Computed values

Calculations on SnB2O3F2 (P31m) with rVV10 yield a theoretical min. direct gap of 4.655 eV.

Calculations on Li2PbGeSe4 (I-42m) with GW (G0W0@r²SCAN) yield a theoretical min. direct gap of 2.325 eV.

With PBEsol, we obtain for LiBaBi (P4/nmm) (remark: doubtful: the gap is so narrow that the bands may be crossed or inverted) a theoretical min. direct gap of 0.129 eV.

Calculations on the (100) face of HgZn$_{4}$S$_{4}$Se (Imm2, #44) (slab thickness = 7.8 Å) with HSE06 yield a theoretical min. direct gap of 2.488 eV.

With LDA, we obtain for the (100) surface of MgZnO2 (P-4m2) (14.6 Å film) a theoretical min. direct gap of 1.694 eV. When MgZnO2 (alloy, P63mc) is measured, the band gap is 4.5 eV (film).

Calculations on the (010) face of SrBiO$_{2}$Br (P2$_{1}$/m, #11) (slab thickness = 4.2 Å) with HSE06 yield a theoretical min. direct gap of 4.258 eV.

With PBE0@PBE, we obtain for 1T-HfSe$_{2}$ a theoretical min. direct gap of 3.073 eV. In the lab, it shows a smallest direct gap of 2.02 eV (1T, reflectivity).

With HSE06, we obtain for the (100) face of Na$_{2}$CdTiO$_{4}$ (I$\bar{4}$, #82) (slab thickness = 10.2 Å) a theoretical min. direct gap of 3.834 eV.

With PBEsol, we obtain for the (10$\bar{1}$0) face of AcOH (R$\bar{3}$m, #166) (slab thickness = 3.6 Å) a theoretical min. direct gap of 2.734 eV.

Calculations on an ultrathin sheet of ordered HfS$_{1.5}$Se$_{0.5}$ (Pm, #6) (1L nanosheet) with rVV10 yield a theoretical min. direct gap of 0.995 eV.

Calculations on the (001) surface of IrPTe (P213) (15.1 Å film) with HSE06 yield a theoretical min. direct gap of 0.960 eV.

Calculations on the (100) face of layered perovskite NaLaTiO$_{4}$ (slab thickness = 9.4 Å) with HSE12s yield a theoretical min. direct gap of 4.670 eV.

With HSE06, we obtain for the (001) face of AgNO$_{3}$ (P2$_{1}$2$_{1}$2, #18) (slab thickness = 5.1 Å) a theoretical min. direct gap of 4.707 eV.

Calculations on the (100) surface of In3GaAl2N6 (C2) (9.9 Å film) with HSE06 yield a theoretical min. direct gap of 2.080 eV.

Calculations on a thin (100)-oriented layer of K$_{2}$CaBr$_{4}$ (slab thickness of about 12 Å, indexed in the ordered cell, Br atoms nearest the surface replaced with I) with HISS+SOC yield a theoretical min. direct gap of 5.149 eV.

Calculations on an ultrathin sheet of ordered SnS$_{0.5}$Se$_{1.5}$ (P$\bar{1}$, #2) (thickness of 2 layers) with HSE06+D3 yield a theoretical min. direct gap of 1.587 eV.

With PBEsol, we obtain for the (110) face of InAlBP$_{3}$ (Pmn2$_{1}$, #31) (slab thickness = 10.5 Å) a theoretical min. direct gap of 0.526 eV.

Calculations on Pb$_{3}$CdSSe$_{3}$ (Imm2, #44) with SCAN yield a theoretical min. direct gap of 1.333 eV.

Calculations on ordered Cd$_{0.8}$Hg$_{0.2}$Te (I$\bar{4}$m2, #119) with HSE12s yield a theoretical min. direct gap of 1.202 eV. As measured, Cd0.8Hg0.2Te (alloy, F-43m) has a band gap of 1.05 eV (300 K, optical transmission).

Calculations on Ba$_{4}$SbTe$_{2}$Br (I4/mmm, #139) with GW (G0W0@r²SCAN) yield a theoretical min. direct gap of 1.568 eV.

Calculations on the (100) face of InAl$_{2}$P$_{2}$As (I$\bar{4}$m2, #119) (slab thickness = 4.0 Å) with BEEF-vdW yield a theoretical min. direct gap of 2.172 eV.

With optB88-vdW, we obtain for an ultrathin sheet of LiInI$_{4}$O$_{12}$ (P$\bar{1}$, #2) (1L nanosheet) a theoretical min. direct gap of 3.336 eV. Measurements on bulk LiInI4O12 (P-1) find a band gap of 4.27 eV (optical diffuse reflectance).

With HISS+SOC, we obtain for the (010) face of Mg$_{2}$TaN$_{3}$ (C2/m, #12) (slab thickness = 9.2 Å) a theoretical min. direct gap of 1.957 eV.

Calculations on the (100) face of Sr$_{2}$CdAs$_{2}$ (Cmc2$_{1}$, #36) (slab thickness = 4.4 Å) with HLE16 yield a theoretical min. direct gap of 1.018 eV.

Calculations on the (11$\bar{2}$0) face of CaZnPH (P6$_{3}$mc, #186) (slab thickness = 7.9 Å) with r2SCAN yield a theoretical min. direct gap of 1.830 eV.

Calculations on the (010) surface of Cu2HgGeSSe3 (Cm) (12.1 Å film) with HSE12s yield a theoretical min. direct gap of 1.372 eV.

With r²SCAN+D3(BJ), we obtain for an ultrathin sheet of InBiS (C2/m, #12) (1L nanosheet) a theoretical min. direct gap of 1.576 eV.

With HSE06, we obtain for the (001) surface of RbO3 (P21/c) (11.2 Å film) a theoretical min. direct gap of 1.352 eV.

With HSE12s, we obtain for Li$_{2}$TeI$_{6}$ (R$\bar{3}$, #148) a theoretical min. direct gap of 2.778 eV.

Calculations on a sheet of P (P-3m1) (1 layer) with HSE06+D3(BJ) yield a theoretical min. direct gap of 3.043 eV. Experiment gives P (black phosphorus, monolayer, Cmce) an optical gap of 1.75 eV (monolayer, photoluminescence).

With HSE12, we obtain for the (110) face of Sc$_{3}$MoN$_{4}$ (P2/c, #13) (slab thickness = 7.9 Å) a theoretical min. direct gap of 0.914 eV.

Calculations on the (010) face of Hg$_{3}$SeTe$_{2}$ (Imm2, #44) (slab thickness = 13.6 Å) with vdW-DF2 (remark: doubtful: the gap is so narrow that the bands may be crossed or inverted) yield a theoretical min. direct gap of 0.061 eV.